formula & symmetry & measured & theory & remark & result \\
\hline
orthorhombic Ca$_{3}$IrO$_{5}$ & Pnma & - & r2SCAN meta-GGA & - & highest magnetic moment on any atom 0.47 Bohr magnetons; saturation magnetic polarisation J$_{s}$ 0.00 T; E(lowest non-FM order) − E(FM) -3 meV per magnetic atom \\
triclinic NiIn$_{3}$O$_{6}$ & P-1 & - & r²SCAN+U & - & highest magnetic moment on any atom 1.60 Bohr magnetons; saturation magnetic polarisation J$_{s}$ 0.00 T; E(lowest non-FM order) − E(FM) -13 meV per magnetic atom \\
tetragonal CsMnAs & P4/nmm & ordered moment = 4.07 μB (powder, for Mn, 10 K, neutron diffraction) & r²SCAN+rVV10 & - & highest magnetic moment on any atom 4.08 Bohr magnetons; saturation magnetic polarisation J$_{s}$ 0.00 T; E(lowest non-FM order) − E(FM) -340 meV per magnetic atom \\
potassium electro-sodalite (K$_{4}$Al$_{3}$Si$_{3}$O$_{12}$) & - & - & r2SCAN meta-GGA & the magnetic order is undecided & highest magnetic moment on any atom 0.01 Bohr magnetons; saturation magnetic polarisation J$_{s}$ 0.03 T; magnitude of the spin polarization at the Fermi level 21 % \\
tetragonal Ba$_{3}$RuO$_{5}$ & P4/mmm & - & r2SCAN meta-GGA & - & highest magnetic moment on any atom 0.67 Bohr magnetons; saturation magnetic polarisation J$_{s}$ 0.00 T; E(lowest non-FM order) − E(FM) -95 meV per magnetic atom \\
monoclinic Ta$_{2}$S$_{5}$ & P2$_{1}$/m & - & r²SCAN+rVV10 & - & highest magnetic moment on any atom 0.32 Bohr magnetons; saturation magnetic polarisation J$_{s}$ 0.00 T; E(lowest non-FM order) − E(FM) -33 meV per magnetic atom \\
triclinic Pr$_{2}$MgCrO$_{6}$ & P-1 & - & HSE06 hybrid DFT & 4f moments left out & highest magnetic moment on any atom 1.64 Bohr magnetons; saturation magnetic polarisation J$_{s}$ 0.00 T; E(lowest non-FM order) − E(FM) -3 meV per magnetic atom \\
rhombohedral Na$_{2}$FeIrO$_{6}$ & R3 & - & r²SCAN+U & the magnetic order is undecided & highest magnetic moment on any atom 3.78 Bohr magnetons; saturation magnetic polarisation J$_{s}$ 0.29 T \\
rhombohedral La$_{2}$Cr$_{2}$B$_{3}$ & R-3m & - & r2SCAN meta-GGA & - & highest magnetic moment on any atom 2.80 Bohr magnetons; saturation magnetic polarisation J$_{s}$ 0.00 T; magnitude of the spin polarization at the Fermi level 0.00 %; E(lowest non-FM order) − E(FM) -183 meV per magnetic atom \\
Magnéli phase V$_{4}$O$_{7}$ & - & - & r²SCAN+U & - & highest magnetic moment on any atom 1.43 Bohr magnetons; saturation magnetic polarisation J$_{s}$ 0.63 T; E(lowest non-FM order) − E(FM) 7 meV per magnetic atom \\
cubic MnBe$_{4}$Al & F-43m & - & r2SCAN meta-GGA & - & highest magnetic moment on any atom 2.87 Bohr magnetons; saturation magnetic polarisation J$_{s}$ 0.00 T; magnitude of the spin polarization at the Fermi level 0.00 %; E(lowest non-FM order) − E(FM) -159 meV per magnetic atom \\
CuIrO2 & P2/m & - & r2SCAN meta-GGA & the magnetic order is undecided & highest magnetic moment on any atom 0.54 Bohr magnetons; saturation magnetic polarisation J$_{s}$ 0.10 T; magnitude of the spin polarization at the Fermi level 16 %; E(lowest non-FM order) − E(FM) -1 meV per magnetic atom \\
monoclinic MnGaPo$_{2}$ & P2$_{1}$/m & - & r2SCAN meta-GGA & - & highest magnetic moment on any atom 4.14 Bohr magnetons; saturation magnetic polarisation J$_{s}$ 0.00 T; magnitude of the spin polarization at the Fermi level 0.00 %; E(lowest non-FM order) − E(FM) -405 meV per magnetic atom \\
trigonal Sc$_{4}$MnCo$_{6}$Si & P-3m1 & - & r²SCAN+rVV10 & - & highest magnetic moment on any atom 2.94 Bohr magnetons; saturation magnetic polarisation J$_{s}$ 0.18 T \\
monoclinic YNiNbO$_{5}$ & C2/c & - & r²SCAN+U & - & highest magnetic moment on any atom 1.66 Bohr magnetons; saturation magnetic polarisation J$_{s}$ 0.00 T; E(lowest non-FM order) − E(FM) -33 meV per magnetic atom \\
CoTiO3F & Cc & - & r²SCAN+U & - & highest magnetic moment on any atom 2.92 Bohr magnetons; saturation magnetic polarisation J$_{s}$ 0.00 T; E(lowest non-FM order) − E(FM) -101 meV per magnetic atom \\